First-principles data

[optB88-vdW] CaH5KNa2 (Immm): calculated smallest valence-to-conduction band gap at the same k-point = 3.285 eV
[vdW-DF3-opt2] Sr2CuZn (R3m), +3.6% uniaxial strain along [11-20], other dimensions held: D(E) averaged from about 0.2 eV below to about 0.2 eV above EF = 0.681 states/eV per atom, average Fermi velocity = 4.999 10⁵ m/s
[hybrid DFT (HSE06)] GaNiZn (Imma): calculated band gap Eg = 0.00 eV
[r²SCANh] Bi2Li4Sr (R-3m): calculated smallest valence-to-conduction band gap at the same k-point = 1.780 eV
[r²SCAN+D3(BJ)] selenium oxydifluoride (Pca2_1): a-axis length = 5.536 Å, unit cell dimension b = 7.453 Å, cell parameter along the c axis = 6.122 Å, crystallographic density Dx = 3.496 g/cc, mean distance to the closest neighbouring atom = 1.679 Å, shortest F–X distance (X in the first shell) = 1.734 Å [measured: a = 5.65, b = 7.46, c = 6.24 Å (diffraction, on the paper's own axes)]
[LDA (VWN)] VNi2Al (Fm-3m): D(E) averaged from about 0.2 eV below to about 0.2 eV above EF = 0.965 states/eV per atom, average Fermi velocity = 2.306 10⁵ m/s
[HISS] Hf2S3Se (C2/m): calculated band gap Eg = 1.82 eV
[hybrid DFT (HSE06)] Al2In3NP4 (R3m): calculated band gap Eg = 0.21 eV
[hybrid DFT (HSE06)] Sr2PdLiN (P4/mmm): G_VRH = 31.93 GPa, modulus of elasticity (Hill average) = 78.62 GPa, stiffness matrix element C11 = 116.3 GPa, stiffness matrix element C12 = 28.72 GPa, stiffness matrix element C13 = 18.20 GPa, stiffness matrix element C33 = 83.49 GPa
[HSE06+D3(BJ)] Pd3Se5Te (P3m1), on the lattice of Pt3TeSe5: D(E) averaged from about 0.2 eV below to about 0.2 eV above EF = 0.331 states/eV per atom
[DFT (PBEsol)] Ba4O3F (Pm-3m): ρ(300 K) = 37.1 μΩ·cm
[DFT (PBEsol)] Hf4N (Cmmm): formation enthalpy = -0.78 eV/atom
[DFT (r2SCAN)] AsBeK2PRb2 (R3m), -3% uniaxial strain along [11-20]: calculated smallest valence-to-conduction band gap at the same k-point = 1.329 eV
[SCAN+rVV10] BaNbNO2 (P4mm): V/N = 14.4 Å^3/atom
[B3LYP] CaCl4Rb2 (I4/mmm): calculated smallest valence-to-conduction band gap at the same k-point = 6.593 eV
[HSE06+D3(BJ)] TiNBr (R-3m), -2% uniaxial strain along [11-20]: V/N = 15.2 Å^3/atom [measured: unstrained TiNBr (Pmmn): volume 18.26 Å³/atom (diffraction)]
[DFT (PBEsol)] Al3RhTi2 (P3m1): formation enthalpy = -0.32 eV/atom
[WC] AgSbSn (I4mm) (remark: doubtful): average Fermi velocity = 7.836 10⁵ m/s
[PET-OMat-S (machine-learned potential)] InAu2Sb (R-3m), +1.6% uniaxial strain along [1-100] (remark: doubtful: it relaxed to a cell whose proportions differ from the given one's by over 8%): total energy per atom referenced to zero strain = -0.091 meV atom⁻¹, σ (uniaxial, tension positive) = -0.062 GPa
[PET-OMat-S (machine-learned potential)] Au4InSn (Cmmm): G_VRH = 14.98 GPa, modulus of elasticity (Hill average) = 42.33 GPa, Poisson's ratio (Voigt–Reuss–Hill average) = 0.413, longitudinal wave velocity of the polycrystalline aggregate = 2.699 km/s, speed of sound (shear waves, polycrystal) = 1.039 km/s, Debye temperature from elastic constants = 128.4 K
[hybrid DFT (HSE06)] CsLi2RbTe2 (P4mm): calculated band gap Eg = 2.98 eV
[DFT (r2SCAN)] La2Na2SSe3 (Cm): formation enthalpy = -2.05 eV/atom
[MACE-MPA-0 (machine-learned potential)] C2Hf3N (P-3m1): stiffness matrix element C44 = 191.1 GPa, Poisson's ratio (Voigt–Reuss–Hill average) = 0.217, longitudinal wave velocity of the polycrystalline aggregate = 6.370 km/s, speed of sound (shear waves, polycrystal) = 3.830 km/s, Debye temperature from elastic constants = 547.6 K
[hybrid DFT (HSE06)] KNa2Cu3P2 (R-3m): electron effective mass = 0.33 m0
[hybrid DFT (HSE06)] Zn7S3Te4 (Imm2): V/N = 24.8 Å^3/atom
[MACE-MPA-0 (machine-learned potential)] TiSiC2 (P-4m2), +1% uniaxial strain along [001]: V/N = 11.8 Å^3/atom
[DFT (r2SCAN)] chalcopyrite copper gallium disulfide (I-42d), -2% uniaxial strain along [110]: lowest optical-branch frequency at the BZ center (negative for an imaginary mode) = 83.67 cm^-1
[DFT (PBEsol)] CaGe2Ru2 (I4/mmm) (remark: without LO-TO splitting): highest-frequency Γ mode without LO–TO splitting = 286 cm^-1
[SCAN] GeInPd5 (P4/mmm) (remark: doubtful: it includes the strain energy of another functional's geometry): formation enthalpy = -0.56 eV/atom
[hybrid DFT (HSE06)] LaNZn (P4_2/mmc), on the lattice of LaNiN: calculated band gap Eg = 0.00 eV
[DFT (PBEsol)] GaInLi2Se4 (I-4), +2% uniaxial strain along [001]: lowest optical-branch frequency at the BZ center (negative for an imaginary mode) = 61.25 cm^-1, average high-frequency dielectric constant = 6.069, polarization-averaged long-wavelength refractive index = 2.464, Δn (ne − no) = 0.105
[DFT (r2SCAN)] Ir6RuTi (P4/mmm): a-axis length = 5.431 Å, cell parameter along the c axis = 3.848 Å, crystallographic density Dx = 19.06 g/cc, mean distance to the closest neighbouring atom = 2.693 Å